Formula; Space group; System; Method; Volume per atom [Å3/atom]; experiment
Cu3O2; Cmmm; -; HSE06; 16.0; -
AgZn2Ga; P-6m2; -; r²SCAN+rVV10; 15.6; -
Mn1 O4 Pt1; P2/m; -; r2SCAN; 10.0; -
BaCaGa4; P6/mmm; -; r2SCAN; 25.6; -
LuRuSi3; I4mm; -; r2SCAN; 16.5; -
As3 Sb4 Sn1; Pm; -; r2SCAN; 28.0; -
Bi1 In1 Se1 Te1; R3m; -; HSE06+D3; 28.6; -
bismuth tetroxide; P6_3/mmc; spin-paired calculation; r2SCAN; 36.1; BiO2 (P21/m): volume 23.80 Å³/atom (298 K, diffraction)
Fe2Al2As2O9; Pbam; -; r²SCAN+U; 11.7; -
Sb1 Se1; R-3m; -; rev-vdW-DF2; 28.2; -
Se1 Si2 Th3; Immm; -; r2SCAN; 27.4; -
MoCr2C; Cmcm; -; r2SCAN; 10.5; -
Bi3 S6 Si1; Cmc2_1; -; r²SCAN+rVV10; 24.7; -
Ge1 Mo1; Pnma; -; r2SCAN; 16.1; -
Cs1 Cu2 Te4 V1; Ama2; -; r²SCANh; 32.2; -
B1 In1 O2; P1; -; r2SCAN; 15.8; -
hafnium pyrophosphate; P-1; -; r2SCAN; 14.1; -
CaTa2O6; Pbcn; -; r2SCAN; 12.6; CaTa2O6 (Pnma): volume 12.41 Å³/atom (diffraction)
Hf2Ti3NbN6; C2/m; -; r2SCAN; 10.4; -
Al4Si3O12; C2/m; -; HSE06; 8.8; -
C8 Na5 S2; Imm2; -; r2SCAN; 16.0; -
SnGeO4; I41/a; -; r2SCAN; 10.3; -
Al5 Ga1 Sc2; P4/mmm; -; r2SCAN; 16.9; -
La1 Ni2 P2; I4/mmm; -; r2SCAN; 15.4; volume 15.47 Å³/atom (diffraction)
BaSn2F6·H2O; P-1; -; r²SCAN+rVV10; 15.1; -
Sc2Se3; Fddd; -; r2SCAN; 24.3; -
Bi28 K4 Sn11 Sr28; P23; -; r²SCAN+rVV10; 38.5; -
Sb4 Te10 W3 Zr3; R3m; -; r²SCAN+rVV10; 24.3; -
Co2 Ge5 Li3 Ni3 Sc1 Ti4; C2; -; r²SCAN+rVV10; 13.2; -
Nb2 O8 Tl4 Zn1; C2/m; -; HSE06; 21.1; -
Cs3 Pb2 Rb1 Si2; P-42c; -; HSE06; 45.1; -
Cl2 N1 Y2; P-3m1; -; r²SCAN+D4; 20.6; -